ZnCdHg2S2Te2 (P3m1), biaxially strained by +1% in the (0001) plane by LDA → lattice constant a 4.291 Å, lattice constant c 27.71 Å, density 6.750 g/cm³, mean distance to the nearest neighbour 2.513 Å, shortest distance from S to its first shell of neighbours 2.301 Å, longest distance from S to its first shell of neighbours 2.595 Å
Hf2W2C3 (R-3m) by PBE → lattice constant a 3.166 Å, lattice constant c 30.94 Å, density 14.11 g/cm³, mean distance to the nearest neighbour 2.197 Å, shortest distance from W to its first shell of neighbours 2.166 Å, longest distance from W to its first shell of neighbours 2.260 Å
Ca2Ag3Ga3 (Pm), biaxially strained by +3% in the (010) plane by PBE → lattice constant a 6.117 Å, lattice constant b 4.381 Å, lattice constant c 7.318 Å, density 5.706 g/cm³, mean distance to the nearest neighbour 2.884 Å, shortest distance from Ca to its first shell of neighbours 3.190 Å
GeSi3 (Pmn21) by PBE → lattice constant a 3.895 Å, lattice constant b 6.434 Å, lattice constant c 6.744 Å, density 3.083 g/cm³, mean distance to the nearest neighbour 2.374 Å
ordered GaTe0.6S0.4 (I4/mmm), at 4 GPa by PBE+D3(BJ) → lattice constant a 3.896 Å, lattice constant c 27.54 Å, density 6.322 g/cm³, mean distance to the nearest neighbour 2.614 Å, shortest distance from Te to its first shell of neighbours 2.755 Å, longest distance from Te to its first shell of neighbours 2.793 Å
beta-Si3N4 (P63/m), at 5 GPa by r2SCAN → lattice constant a 7.555 Å, lattice constant c 2.888 Å, density 3.264 g/cm³, mean distance to the nearest neighbour 1.721 Å, shortest distance from Si to its first shell of neighbours 1.719 Å, longest distance from Si to its first shell of neighbours 1.725 Å; vs experimental value: Si3N4 (P63/m) at ambient pressure: density 3.2 g/cm³ (ceramic, hot-pressed, >95% Si3N4); Si3N4 (β, P63/m) at ambient pressure: a = 7.59, c = 2.92 Å (powder, X-ray and electron diffraction)
Co3CuIn2 (P-6m2), at 12 GPa by PBEsol → lattice constant a 4.203 Å, lattice constant c 5.027 Å, density 10.14 g/cm³, mean distance to the nearest neighbour 2.452 Å, mean distance from the Co site to its first shell of neighbours 2.675 Å
SbAsP2 (P1) by PBE+D3(BJ) → lattice constant a 3.732 Å, lattice constant b 4.186 Å, lattice constant c 5.766 Å, density 5.034 g/cm³, mean distance to the nearest neighbour 2.425 Å, shortest distance from Sb to its first shell of neighbours 2.575 Å
ordered Cs0.5Rb0.5Br (P-3m1) by PBEsol → lattice constant a 4.834 Å, lattice constant c 8.548 Å, density 3.631 g/cm³, mean distance to the nearest neighbour 3.483 Å
RbLaS2 (R-3m) by r2SCAN → lattice constant a 4.317 Å, lattice constant c 22.97 Å, density 3.876 g/cm³, mean distance to the nearest neighbour 3.040 Å, shortest distance from La to its first shell of neighbours 2.922 Å, longest distance from La to its first shell of neighbours 2.922 Å; vs experimental value: a = 4.292, c = 22.89 Å (α-NaFeO2 type, X-ray diffraction)
RuNiGe4 (R-3m) by PBEsol → lattice constant a 4.053 Å, lattice constant c 20.12 Å, density 7.835 g/cm³, mean distance to the nearest neighbour 2.467 Å, shortest distance from Ni to its first shell of neighbours 2.445 Å, longest distance from Ni to its first shell of neighbours 2.477 Å
PtCu6 (R-3m), at 5 GPa by r2SCAN → lattice constant a 2.595 Å, lattice constant c 43.04 Å, density 11.44 g/cm³, mean distance to the nearest neighbour 2.503 Å, shortest distance from Cu to its first shell of neighbours 2.486 Å, longest distance from Cu to its first shell of neighbours 2.661 Å
Ba2LuRuO6 (Fm-3m) by PBEsol (remark: not the ground state) → lattice constant a 8.226 Å, density 7.718 g/cm³, mean distance to the nearest neighbour 2.166 Å; vs experimental value: a = 8.272 Å (diffraction)
Ni3Te2 (P21/m), biaxially strained by +1% in the (001) plane by PBEsol → lattice constant a 6.062 Å, lattice constant b 3.778 Å, lattice constant c 7.355 Å, density 8.507 g/cm³, mean distance to the nearest neighbour 2.510 Å, shortest distance from Ni to its first shell of neighbours 2.477 Å; vs experimental value: Ni3Te2 (P21/m): a = 7.538, b = 3.793, c = 6.088 Å (database entry of the structure in J. Alloys Compd. 376, on the paper's own axes)
ZrP2 (Pnma), -0.5% uniaxial strain along [010] by PBEsol → lattice constant a 6.428 Å, lattice constant b 3.463 Å, lattice constant c 8.738 Å, density 5.231 g/cm³, mean distance to the nearest neighbour 2.579 Å, shortest distance from P to its first shell of neighbours 2.360 Å; vs experimental value: ZrP2 (Pnma): a = 6.505, b = 3.517, c = 8.757 Å (diffraction, on the paper's own axes); unstrained ZrP2 (Pnma): density 5.098 g/cm³ (X-ray)
Mn3CuZn4 (Im-3m) by PBE → lattice constant a 6.008 Å, density 7.501 g/cm³, mean distance to the nearest neighbour 2.602 Å, shortest distance from Zn to its first shell of neighbours 2.602 Å, longest distance from Zn to its first shell of neighbours 2.602 Å